{"compound": "ordered Cs0.5Na0.5PbBr3", "space_group": "P4/mmm", "system": "at a pressure of 1 GPa", "method": "PET-MAD-S 1.6 (machine-learned potential)", "volume [Å3/atom]": 39.4}
{"compound": "PbF2", "space_group": "Fm-3m", "system": "+2.4% biaxial (001) strain at constant perpendicular cell length", "method": "WC+SOC", "calculated VBM–CBM gap [eV]": 4.09, "expt.": "unstrained PbF2 (CaF2 type, Fm-3m): band gap = 5.0 eV (approximate)"}
{"compound": "IrPtAl2", "space_group": "P4/mmm", "system": "+3% biaxial strain in the (001) plane", "method": "DFT-PBE", "calculated VBM–CBM gap [eV]": 0.00}
{"compound": "ScOCl", "space_group": "P4/nmm", "method": "PET-OMat-S+D3(BJ) (machine-learned potential)", "remark": "doubtful: it relaxed to a cell whose proportions differ from the given one's by over 8%", "frequency of the lowest Γ-point optical mode (negative values denote imaginary frequencies) [cm⁻¹]": 38.80}
{"compound": "B2AsSb", "space_group": "P3m1", "method": "WC", "volume [Å3/atom]": 16.1}
{"compound": "ordered Ga0.75Al0.25N", "space_group": "Cm", "system": "(100)-plane biaxial strain: +2%", "method": "DFT-PBE", "volume [Å3/atom]": 11.8}
{"compound": "SnBeCTe", "space_group": "I2_12_12_1", "method": "DFT (r2SCAN)", "volume [Å3/atom]": 19.4}
{"compound": "hcp Cu", "system": "(10-10)-plane biaxial strain: +2.25%", "method": "LAK", "mean density of states in a window of roughly ±0.2 eV centred on EF [states/eV per atom]": 0.310, "⟨vF⟩ [10⁵ m/s]": 10.26}
{"compound": "wurtzite CdTe", "system": "at a pressure of 1.5 GPa", "method": "WC", "calculated VBM–CBM gap [eV]": 0.87, "expt.": "CdTe (P63mc): band gap = 1.47 eV (film, UV-Vis absorption)"}
{"compound": "ordered Hf0.5Zr0.5N", "space_group": "P4/mmm", "method": "DFT-PBEsol", "frequency of the lowest Γ-point optical mode (negative values denote imaginary frequencies) [cm⁻¹]": 177.4}
{"compound": "GaAsP2S6", "space_group": "P21", "method": "SCAN", "average electron effective mass [m0]": 0.85}
{"compound": "ordered Cd0.75Zn0.25S", "space_group": "P-43m", "system": "at a pressure of 3 GPa", "method": "DFT (LDA)", "remark": "doubtful", "mean clamped-ion dielectric constant": 6.458}
{"compound": "ZrTaSi2", "space_group": "P21/m", "method": "WC", "volume [Å3/atom]": 16.2}
{"compound": "Al2Ta3Ti3C4", "space_group": "P-3m1", "method": "MACE-MPA-0 (machine-learned potential)", "polycrystalline shear modulus in the Voigt-Reuss-Hill approximation [GPa]": 128.6, "VRH Young's modulus [GPa]": 316.1, "c11 [GPa]": 386.8, "c12 [GPa]": 116.5, "c13 [GPa]": 108.0, "c33 [GPa]": 318.9}
{"compound": "high-temperature hexagonal CuCsCl3", "space_group": "P6_3/mmc", "system": "at a pressure of 3 GPa", "method": "DFT (LDA)", "remark": "doubtful: the smearing may have much effect on the result", "net spin moment [μB/atom]": 0.16}
{"compound": "Pt3Pd", "space_group": "Pm-3m", "method": "WC", "volume [Å3/atom]": 14.9}
{"compound": "brannerite-type ZnV2O6", "space_group": "C2/m", "method": "DFT (r2SCAN)", "average electron effective mass [m0]": 1.75}
{"compound": "B2 AlFe", "system": "(001)-plane biaxial strain: -0.8%", "method": "DFT (LDA)", "volume [Å3/atom]": 11.0, "expt.": "unstrained AlFe (Pm-3m): volume = 12.32 Å³/atom (diffraction)"}
{"compound": "AlFe6PN2", "space_group": "I-42m", "method": "PET-OMat-S (machine-learned potential)", "c44 [GPa]": 60.72}
{"compound": "AuPt3", "space_group": "Pm-3m", "method": "DFT-PBEsol", "ΔHf [eV per atom]": 0.06}
{"compound": "GeZn2O3", "space_group": "C2", "method": "MACE-MPA-0 (machine-learned potential)", "polycrystalline shear modulus in the Voigt-Reuss-Hill approximation [GPa]": 33.75, "VRH Young's modulus [GPa]": 91.21, "νH": 0.351, "longitudinal sound speed in the polycrystalline material [km s⁻¹]": 5.222, "polycrystalline shear wave velocity [km s⁻¹]": 2.500, "Debye temperature (elastic) [K]": 357.0}
{"compound": "Nb2TaZr2N5", "space_group": "Imm2", "system": "+3% uniaxial deformation along [100]", "method": "DFT (r2SCAN)", "remark": "doubtful", "energy difference ΔE with respect to the unstrained lattice [meV per atom]": 9.226}
{"compound": "AlGaBN3", "space_group": "P3m1", "method": "rev-vdW-DF2", "unit-cell parameter a [Å]": 3.004, "c [Å]": 20.90, "crystal density [g/cm³]": 3.040, "mean NN distance [Å]": 1.735}
{"compound": "ordered AlTe0.5Se0.5", "space_group": "R3m", "method": "r2SCAN+D3(BJ)", "ΔHf [eV per atom]": -0.58}
{"compound": "AlTaSe2Te2", "system": "sheet, -1.5% uniaxial strain along a shortest lattice vector", "method": "DFT-PBEsol", "mean density of states in a window of roughly ±0.2 eV centred on EF [states/eV per atom]": 0.253, "σ2D (uniaxial, tensile positive) [N/m]": -0.780}
{"compound": "ordered Si3.5Ge1.5C2", "space_group": "R3m", "method": "DFT (LDA)", "volume [Å3/atom]": 13.7}
{"compound": "PtCu5", "space_group": "C2/m", "method": "DFT (r2SCAN)", "remark": "doubtful: it includes the strain energy of another functional's geometry", "ΔHf [eV per atom]": -0.09}
{"compound": "InScO3", "space_group": "Cm", "method": "DFT (r2SCAN)", "ΔHf [eV per atom]": -2.76}
{"compound": "GaNiPtFe", "space_group": "F-43m", "method": "DFT-PBE", "net spin moment [μB/atom]": 0.82}
{"compound": "TiFe2PbO6", "space_group": "R3", "method": "DFT-PBEsol", "ΔHf [eV per atom]": -1.77}
{"compound": "ordered Ga0.5Al0.5P0.75As0.25", "space_group": "Pm", "system": "+2.4% uniaxial deformation along [100]", "method": "PET-MAD-S 1.6 (machine-learned potential)", "energy difference ΔE with respect to the unstrained lattice [meV per atom]": 4.469, "uniaxial stress (tension positive) [GPa]": 2.848}
{"compound": "ordered Cd0.5Zn0.5S0.5Se0.5", "space_group": "P3m1", "system": "(0001)-plane biaxial strain: +1%", "method": "DFT (LDA)", "calculated minimum direct energy gap [eV]": 0.789, "expt.": "Cd0.5Zn0.5S0.5Se0.5 (wurtzite, P63mc): band gap = 2.45 eV (film, 300 K, optical transmission)"}